In the lab, CuMg2 (Fddd) shows a = 5.284, b = 9.07, c = 18.25 Å (diffraction, on the paper's own axes). CuMg<sub>2</sub> (Fddd, no. 70) was studied in r2SCAN meta-GGA, where its unit-cell parameter a equals 5.226 angstrom, its unit-cell parameter b equals 8.967 angstrom and its c lattice constant equals 18.220 angstrom. Within r2SCAN meta-GGA, phenacite-type Li<sub>2</sub>MoO<sub>4</sub> is found to have a high-frequency dielectric constant ε<sub>∞</sub> of 2.79. Within RPBE, type-I clathrate K<sub>4</sub>Si<sub>23</sub> is found to have a heat of formation of 0.01 eV atom⁻¹. Experimentally, FHg (I4/mmm) has a = 3.673, c = 10.884 Å. FHg (I4/mmm, no. 139) was studied in optB86b-vdW, where its unit-cell parameter a equals 3.704 angstrom and its c lattice constant equals 10.973 angstrom. Within DFT (PBE), Bi<sub>2</sub>I<sub>4</sub>O<sub>13</sub> (P2<sub>1</sub>2<sub>1</sub>2<sub>1</sub>, no. 19) is found to have a calculated E<sub>g</sub> (direct) of 3.20 eV. S<sub>3</sub>Th<sub>2</sub> (Pnma, no. 62) was studied in optB88-vdW, where its net magnetic moment μ equals 0.00 μ_B/atom. Within r²SCAN+rVV10, T′-Nd2CuO4 (I4/mmm, no. 139) (remark: the highest of several in any direction; with HSE06's ε∞) is found to have a LO phonon frequency at Γ of 630 cm⁻¹. Cl<sub>3</sub>V (R-3, no. 148) was studied in HSE06+D3, where its V spin moment equals 1.73 μB. In experiments on Bi2Cs (Fd-3m), a = 9.76 Å (C15 Cu2Mg type). Laves phase Bi<sub>2</sub>Cs (Fd-3m, no. 227) was studied in RPBE, where its unit-cell parameter a equals 10.018 angstrom. Experimentally, HfNi2Sn (Fm-3m) has a Debye temperature of 280 K (Heusler). Within optB88-vdW, full-Heusler HfNi<sub>2</sub>Sn is found to have a longitudinal sound speed of 4.39 km s⁻¹, a transverse sound speed c<sub>T</sub> of 2.03 km s⁻¹ and a T<sub>D</sub> of 268 K. Experiment gives InAs (F-43m) a longitudinal speed of sound of 4.35 km/s, a transverse speed of sound of 2.35 km/s and a Debye temperature of 250 K. Within vdW-DF3-opt2, zinc-blende InAs (F-43m) is found to have a longitudinal sound speed of 3.95 km s⁻¹, a transverse sound speed c<sub>T</sub> of 2.14 km s⁻¹ and a T<sub>D</sub> of 230 K. NiS<sub>5</sub>Ta<sub>2</sub> (Cmcm, no. 63) was studied in optB88-vdW, where its heat of formation equals -1.01 eV atom⁻¹. cyanospinel C<sub>4</sub>CdK<sub>2</sub>N<sub>4</sub> was studied in r²SCAN+D3, where its bulk elastic modulus equals 18 GPa. Within rev-vdW-DF2, alpha-IrLi<sub>2</sub>O<sub>3</sub> (C2/m, no. 12) is found to have a volume per atom of 9.1 Å³/atom. Within r²SCAN+D3, Ca<sub>2</sub>MgO<sub>7</sub>Si<sub>2</sub> (P-42<sub>1</sub>m, no. 113) is found to have a high-frequency dielectric constant ε<sub>∞</sub> of 2.76. GeLi<sub>2</sub>O<sub>3</sub> (Cmc2<sub>1</sub>, no. 36) was studied in BEEF-vdW, where its bulk elastic modulus equals 70 GPa. Experimentally, Bi2S3 (Pnma) has an electronic permittivity of 10.9 (orthorhombic). Within PBE0, bismuthinite (Bi<sub>2</sub>S<sub>3</sub>) is found to have a high-frequency dielectric constant ε<sub>∞</sub> of 9.73. When CMgNi3 (Pm-3m) is measured, a = 3.812 Å (cubic anti-perovskite). cubic antiperovskite CMgNi<sub>3</sub> was studied in HSE06 hybrid DFT, where its unit-cell parameter a equals 3.777 angstrom. In the lab, CuF2 (P21/c) shows a volume of 11.45 Å³/atom (diffraction). monoclinic CuF2 (P21/c) was studied in vdW-DF2, where its volume per atom equals 12.7 Å³/atom. Within DFT-LDA, iridarsenite (As<sub>2</sub>Ir) (P2<sub>1</sub>/c, no. 14) is found to have a calculated E<sub>g</sub> (direct) of 1.01 eV. Within B3LYP, skutterudite As<sub>3</sub>Co (Im-3, no. 204) (remark: without LO-TO splitting) is found to have a highest phonon wavenumber at q = 0 (without LO–TO splitting) of 305 cm⁻¹. In the lab, CeO2 (Fm-3m) shows a band gap of 3.25 eV (fluorite, powder, diffuse reflectance). Within revPBE+D3, fluorite CeO<sub>2</sub> is found to have a calculated energy band gap of 1.95 eV. Experiment gives CuV2S4 (Fd-3m) a = 9.824 Å (spinel). Within MS2, CuV2S4 (Fd-3m) is found to have a unit-cell parameter a of 9.878 angstrom. Within DFT (PBEsol), orthorhombic As<sub>2</sub>BaZn<sub>2</sub> is found to have a heat of formation of -0.69 eV atom⁻¹. BaIn<sub>2</sub>La<sub>2</sub>Se<sub>7</sub> (Pbam, no. 55) was studied in DFT (PBEsol), where its unit-cell parameter a equals 12.011 angstrom, its unit-cell parameter b equals 12.792 angstrom and its c lattice constant equals 4.181 angstrom. Experiment gives MnPtSn (F-43m) a volume of 20.47 Å³/atom (diffraction). half-Heusler MnPtSn (F-43m) was studied in revPBE+D3, where its volume per atom equals 19.2 Å³/atom. Within PET-OMATPES (a learned potential that was trained on r²SCAN), at its own relaxed structure and not DFT's, B2 YAu (Pm-3m) is found to have a heat of formation of -0.95 eV atom⁻¹. In the lab, CdO3Si (P21/c) shows a formation enthalpy of -1189 kJ/mol, or -2.465 eV/atom (monoclinic, 298 K). Within MS2, CdO<sub>3</sub>Si (P2<sub>1</sub>/c, no. 14) is found to have a heat of formation of -2.15 eV atom⁻¹. Experiment gives SrO (Fm-3m) a smallest direct gap of 5.79 eV (at X, at an unstated temperature, by optical measurements, on a single crystal). rock-salt SrO (Fm-3m) (on the r2SCAN structure) was studied in G0W0 from PBE, where its calculated E<sub>g</sub> (direct) equals 5.51 eV. As measured, O29W10 (P2/m) has a formation enthalpy of -16200 kJ/mol for W20O58 (monoclinic). Within RPBE, β-tungsten oxide (O<sub>29</sub>W<sub>10</sub>) is found to have a heat of formation of -2.03 eV atom⁻¹. Within vdW-DF-cx, NaSi3BO8 (P-1) is found to have a polycrystalline shear modulus G of 46.3 GPa, an isotropic Young's modulus of 114 GPa, an isotropic Poisson's ratio of 0.230, a c<sub>11</sub> of 210 GPa, a c<sub>12</sub> of 10.3 GPa and a c<sub>13</sub> of 47.3 GPa. Within HSE06+D3, BaEu<sub>2</sub>O<sub>5</sub>Zn (Pnma, no. 62) is found to have a heat of formation of -2.74 eV atom⁻¹.